First-principles data

According to HSE06, SrSWO6 [P3] has a theoretical Eg^dir of 4.636 eV, a Voigt–Reuss–Hill shear modulus of 18.58 GPa, a Young's modulus E in the Hill approximation of 49.41 GPa, a stiffness matrix element C11 of 84.68 GPa, a stiffness matrix element C12 of 54.74 GPa and a stiffness matrix element C13 of 32.31 GPa.
According to DD-RSH-CAM, Y2ScInN4 [#65] has a theoretical Eg^dir of 2.070 eV.
According to DSH, Zn5S2SeTe2 [I-4m2] has a theoretical Eg^dir of 2.365 eV.
According to HSE06, Au2MgSiTe4 [I-4] has a theoretical Eg^dir of 0.924 eV and a hole effective mass (harmonic mean over directions) of 0.228 m0.
According to DD-PBE0, NaAgPtF6 [#149] has a theoretical Eg^dir of 6.115 eV.
According to HSE06+D3(BJ), C6N6O3 [#176] (under an applied pressure of 1 GPa) has a theoretical Eg^dir of 3.623 eV.
At the PBE0 level, Sc2InN3 [#164] (under biaxial strain of -3.6% in the (0001) plane) shows a theoretical Eg^dir of 3.736 eV.
At the HSE06 level, AlBAs2 [#160] (under an applied pressure of 15 GPa) shows a theoretical Eg^dir of 1.665 eV.
At the LDA level, In2Al5P3As4 [#160] (lattice parameters set to In2Ga5P3As4 values) shows a theoretical Eg^dir of 1.449 eV.
According to PBEsol, CaAg2Te2 [P-3m1] has a theoretical Eg^dir of 0.910 eV.
In experiments on CsH (Fm-3m), the band gap is 4.4 eV (at zero pressure). According to r²SCAN+D4, CsH [P63/mmc] has a theoretical Eg^dir of 2.512 eV.
Measurements on unstrained ThNF (R-3m) find a band gap of 3.0 eV (approximate experimental value). At the HSE06 level, ThNF [#166] (under biaxial strain of +1.5% in the (0001) plane) shows a theoretical Eg^dir of 3.293 eV, a strain energy Es of 5.912 meV/atom and an avg. in-plane stress (+ = tension) of 3.943 GPa.
At the HSE06 level, LaAgO3 [#40] shows a theoretical Eg^dir of 2.837 eV.
At the r2SCAN level, Ca2MgS3 [#164] shows a theoretical Eg^dir of 3.806 eV.
At the LDA level, KZrSbO5 [#15] shows a theoretical Eg^dir of 1.828 eV.
According to r2SCAN, Ga2Al3P5 [#160] has a theoretical Eg^dir of 2.396 eV.
According to PBE0, Al4PAs3 [#115] (+3% biaxial strain parallel to (001), zero out-of-plane strain) has a theoretical Eg^dir of 2.817 eV.
At the BEEF-vdW level, LuNbS4 [C2/c] shows a theoretical Eg^dir of 0.548 eV.
At the HSE06 level, MgHg3O4 [#63] shows a theoretical Eg^dir of 1.646 eV.
At the HSE06 level, ZnHOF [R3m] (started as Cm) shows a theoretical Eg^dir of 5.152 eV.
According to HSE06+D3(BJ), MoSTe [#8] has a theoretical Eg^dir of 1.727 eV.
At the HSE06 level, K2LuInO4 [#10] shows a theoretical Eg^dir of 4.198 eV.
Experiment gives BiCuOS0.5Se0.5 (alloy, P4/nmm) a band gap of 0.89 eV (infrared diffuse reflectance). According to HSE06, Cu2Bi2O2SSe [#99] has a theoretical Eg^dir of 1.470 eV.
At the HSE06 level, SnSi5 [#156] (+3% biaxial strain parallel to (0001), zero out-of-plane strain) shows a theoretical Eg^dir of 0.853 eV, a strain energy Es of 24.29 meV/atom and an avg. in-plane stress (+ = tension) of 5.486 GPa.
At the HSE06 level, stannite Cu2CdSnTe4 (ε_[100] = +2.25%, uniaxial) shows a theoretical Eg^dir of 0.677 eV, a strain energy Es of 1.721 meV/atom and a uniaxial stress σ (positive in tension) of 0.820 GPa.
According to LDA, Li2MgI4 [#65] has a theoretical Eg^dir of 3.332 eV.
At the EV93 level, ScWN3 [#6] (lattice parameters set to YWN3 values) shows a theoretical Eg^dir of 0.678 eV.
According to TASK, Zr3S5Se [#8] has a theoretical Eg^dir of 1.580 eV.
According to PBEsol, Zn2GeSeS3 [#8] has a theoretical Eg^dir of 2.066 eV.
In the lab, SnS (Pnma) shows a smallest direct gap of 1.23 eV (20 K, photoreflectance). At the optB86b-vdW level, SnS [#62] shows a theoretical Eg^dir of 0.841 eV.
In the lab, AlN (F-43m) shows a smallest direct gap of 5.93 eV (film, spectroscopic ellipsometry). At the DSH level, AlN [#160] (uniaxial [0001] strain of +1.6%, laterally clamped) shows a theoretical Eg^dir of 6.394 eV.
At the HSE06 level, PbHg4Se4Te [#119] shows a theoretical Eg^dir of 0.539 eV.